DFT results

1. rhombohedral Hf3S4Se4W (R3m, no. 160): EV93 calculated band gap 0.00 eV
2. alpha-ThSi2-type LaSi2: HSEsol calculated band gap 0.00 eV [lab value: band gap 0 eV (a metal, no gap)]
3. Nb9AsO25 (P4/n): HSEsol calculated band gap 3.72 eV
4. PdCuPSeS (Cmc21): BEEF-vdW calculated band gap 0.00 eV
5. cubic SnTe2 (Pa-3, no. 205), (111)-plane biaxial strain: +3%: HLE17 calculated band gap 0.23 eV
6. hexagonal P4ScZr (P6/mmm, no. 191): hybrid DFT (HSE06) calculated band gap 0.00 eV
7. hexagonal C2TaV2 (P63/mmc, no. 194), in the TaTi2C2 lattice: DFT-PBEsol calculated band gap 0.00 eV
8. palmierite-type O8Sr3V2, (10-10)-plane biaxial strain: +2%: hybrid DFT (HSE06) calculated band gap 5.29 eV [lab value: unstrained O8Sr3V2 (rhombohedral, R-3m): optical gap 3.85 eV (fundamental absorption boundary, optical absorption)]
9. orthorhombic B2NbZr (Amm2, no. 38): PBEsol+DMFT calculated band gap 0.00 eV
10. monoclinic In2Pd4SbSn (Pm, no. 6): hybrid DFT (HSE06) calculated band gap 0.00 eV
11. orthorhombic CP4Si2 (Aea2, no. 41), strained +3.6% in shear between [010] and [100]: optB88-vdW calculated band gap 0.00 eV
12. orthorhombic HgTi2Zr2 (Cmmm, no. 65): hybrid DFT (HSE06) calculated band gap 0.00 eV
13. rhombohedral Cl6MgTi (R-3, no. 148): HISS calculated band gap 3.77 eV
14. rhombohedral I3Si (R-3, no. 148): rev-vdW-DF2 calculated band gap 2.56 eV
15. NbCr2Se5S (Cm), +1% uniaxial strain along [010]: rev-vdW-DF2 calculated band gap 0.00 eV
16. orthorhombic BrH3Si (Cmc21, no. 36): HSE06+D3 calculated band gap 6.08 eV